formula, space group, case, theory, remark, result, lab value
Co6 Nb5 Ta2, #166, -, GGA-PBEsol, -, formation energy -0.24 eV per atom, -
La1 Mn12, #139, -, MACE-MPA-0 (machine-learned potential), -, shear modulus (Hill average) 77.23 GPa; Young's modulus (Hill average) 192.8 GPa; elastic constant C11 211.7 GPa; elastic constant C12 70.71 GPa; elastic constant C13 82.49 GPa; elastic constant C33 264.6 GPa, -
Sr3As2, Immm, "(100) surface, 11.4 Å film", r2SCAN+SOC, doubtful: it includes the strain energy of another functional's geometry, surface energy 0.78 J/m², -
Mo3 Se1 Te7 V1, #156, -, r²SCAN, -, largest spin moment on one atom 1.202 μB, -
Ag1 Rb1 S3(001) surface, #15, film thickness 10.5 Å, DFT-LDA, doubtful: it includes the strain energy of another functional's geometry, surface energy 0.24 J/m², -
As3 Sc4 Te1, #65, "I replacing Te (ITe), 1 out of 4", GGA-PBEsol, -, density of states within about 0.4 eV of the Fermi level 0.330 states/eV per atom, -
Ge10Si5C, Pm, "In substituting for Ge (site 3 of 10), 1 in 20", r2SCAN+SOC, -, density of states within about 0.4 eV of the Fermi level 0.107 states/eV per atom, -
Fe1 Mn1 O6 Sr2, #123, "neutral vacancy on the O sublattice (VO) (next to 1 Fe and 1 Mn), supercell of 40 atoms", HSE, -, density of states within about 0.4 eV of the Fermi level 0.032 states/eV per atom; spin polarisation near the Fermi level 92.70 %; net spin moment of the cell 30 μB; largest spin moment on one atom 3.970 μB, -
SnGe2Si4C3, Cm, -, PET-MAD-S 1.6 (machine-learned potential), -, volume 14.8 Å³ per atom, -
K1 S2 Ti1(112̄0) surface, #160, film thickness 7.1 Å, TM, -, electron affinity 1.85 eV, -
MnFe3Ni8, F222, "neutral Mn-on-Fe antisite (next to 12 Ni), 36-atom cell", GGA-PBEsol, -, mean outward shift of the defect site's first shell of neighbours 0.013 Å; largest shift of a host atom 0.015 Å, -
Cu2HgBr3I, P1, "Cl substituting for I, 1 in 5", r²SCAN, -, lattice constant a 5.947 Å; lattice constant b 5.937 Å; lattice constant c 7.007 Å; mean distance from the doped site to its 3 nearest neighbours 2.405 Å; change in volume per atom -1.727 %, -
delafossite CuGaO₂(101̄0) surface, -, film thickness 5.1 Å, vdW-DF2, doubtful, work function 5.62 eV, -
Hg2 Si1 Te4, #121, "neutral Hg on the Si site (HgSi), 35-atom simulation cell, with respect to the elemental phases", DFT-LDA, doubtful: it includes the strain energy of another functional's geometry, formation energy 0.99 eV, -
Cs4TlBi3, Pmm2, -, r2SCAN+rVV10, -, density of states within about 0.4 eV of the Fermi level 0.372 states/eV per atom, -
MgVF6, R-3, "O substituting for F, 1 in 24", r²SCAN, -, lattice constant a 5.116 Å; lattice constant c 13.30 Å; mean distance from the doped site to its 2 nearest neighbours 1.867 Å; change in volume per atom 0.099 %, -
A15 Nb₃Ir, -, "Mg replacing Ir (MgIr), 1 out of 8", HISS, -, density of states within about 0.4 eV of the Fermi level 0.515 states/eV per atom, -
Ba5 Bi5 Ga2, #12, -, PET-OMAD-S (machine-learned potential), -, volume 36.1 Å³ per atom, -
Li1 Ni2 P2, #139, "Cd replacing Li (CdLi), 1 out of 5", r2SCAN+SOC, -, density of states within about 0.4 eV of the Fermi level 0.477 states/eV per atom, -
V2Ru3Ge2, R3m, "(11-20) surface, 10.4 Å film", r²SCAN, -, surface energy 2.27 J/m², -
Ca2 Mg3 Y1(110) surface, #123, film thickness 5.4 Å, r²SCAN, -, mean distance to the nearest neighbour 3.202 Å; distance between the film's outermost nuclei 2.843 Å; shortest distance between two atoms 3.124 Å, -
Nb3 Te5, #1, "neutral vacancy on the Te sublattice (VTe) (site 8 of 10), supercell of 32 atoms", r²SCAN, -, calculated gap between filled and empty levels 0.000 eV, -
stannite Cu₂CdSnSe₄, #121, "Pd replacing Cu (PdCu), 10% Pd-doped", HSE, doubtful: the result may have an error that comes from the set-up or the analysis, calculated widest gap near the Fermi level 0.280 eV, undoped Cu2CdSnSe4 (I-42m): band gap = 0.98 eV
CoAlO4, Cmmm, -, r²SCAN, -, longitudinal speed of sound in a polycrystal 9.088 km/s; transverse speed of sound in a polycrystal 5.003 km/s; elastic Debye temperature 802.6 K, -
La1 N1 Rh2 Si2, #139, "P replacing N (PN), 1 out of 5", r2SCAN+rVV10, doubtful: it includes the strain energy of another functional's geometry, substitution energy 2.25 eV, -
Hf1 Sn1 Te2, #99, -, optB88-vdW, -, volume 26.9 Å³ per atom, -
zinc-blende ZnS, -, "Re replacing Zn (ReZn), 1 out of 16", MACE-MPA-0 (machine-learned potential), -, substitution energy 4.11 eV, -
TaB2, I41/amd, "(100) surface, 4.8 Å film", GGA-PBEsol, -, density of states within about 0.2 eV of the Fermi level 0.420 states/eV per atom, -
Ba1 Sc1 Si1(101) surface, #129, film thickness 8.0 Å, HSE, -, work function 3.35 eV, -
Au6 Hf1 Mg5, #2, "neutral Hf on the Mg site (HfMg) (site 1 of 3), supercell of 24 atoms", DFT-LDA, -, density of states within about 0.4 eV of the Fermi level 0.425 states/eV per atom, -
Ca1 Cl6 Mn1, -, "neutral vacancy on the Ca sublattice (VCa) in a sheet, supercell of 32 atoms", GGA-PBEsol, -, height between the outermost atoms 2.756 Å; mean outward shift of the defect site's first shell of neighbours -0.148 Å; largest shift of a host atom 0.207 Å, -
In3 Pt2, #164, "As replacing Pt (AsPt), 1 out of 12", rMS-RPBEl, doubtful: it includes the strain energy of another functional's geometry, substitution energy 2.15 eV, -